Formula	Symmetry	System	Theory	Remark	Highest-frequency Γ mode without LO–TO splitting [1/cm]	measured
Ga1 Sn1 Sr1 Zn2	Imm2	-	GGA-PBEsol	without LO-TO splitting	226	-
Sr2HfZrO6	Pm	-	SevenNet-0 (machine-learned potential)	without LO-TO splitting	748	-
Al2 Ge1 N4 Zn1	I-42m	-	vdW-DF2	without LO-TO splitting	667	-
Au1 K1 O1	I4/mmm	-	GGA-PBEsol	without LO-TO splitting	555	-
Cu1 Fe1 Pd2	P4/mmm	uniaxially strained by +0.75% along [001]	GGA-PBEsol	without LO-TO splitting	254	-
Heusler TaNi<sub>2</sub>Ga	-	-	GGA-PBEsol	without LO-TO splitting	198	-
L10 NbIr	-	ε = -1.5% along [100], all other strain components zero	HSE06	without LO-TO splitting	218	-
Mo2N	R-3m	-	HISS	without LO-TO splitting	687	-
Ba1 Mg1 Sr1	F-43m	-	AM05	without LO-TO splitting	149	-
ordered Ga<sub>0.5</sub>Al<sub>0.5</sub>P	P-4m2	-0.5% isotropic strain within the (001) plane	GGA-PBEsol	without LO-TO splitting	436	-
TaAu	P4/nmm	-	optB88-vdW	without LO-TO splitting	177	-
alpha-N	Pa-3	under an applied pressure of 2 GPa	HSE06+D3	without LO-TO splitting	2568	N2 (Pa-3) at ambient pressure: highest zone-centre phonon = 2328 cm⁻¹ (Raman)
Fe1 V2	P-3m1	under an applied pressure of 5 GPa	GGA-PBEsol	without LO-TO splitting	327	-
ordered In<sub>0.5</sub>Ga<sub>0.5</sub>P	R3m	-	GFN1-xTB (tight binding)	without LO-TO splitting	370	In0.5Ga0.5P (alloy, F-43m): highest zone-centre phonon = 372 cm⁻¹ (infrared transmission)
zinc-blende ZnO	-	ε = +2.4% along [001], all other strain components zero	PBEsol0	without LO-TO splitting	396	ZnO (P63mc): highest zone-centre phonon = 552 cm⁻¹ (the silent B1 mode, at 10 K, by inelastic neutron scattering, on a single crystal)
Sn2Ge2SSe2Te	Pmm2	-	r²SCAN	without LO-TO splitting	223	-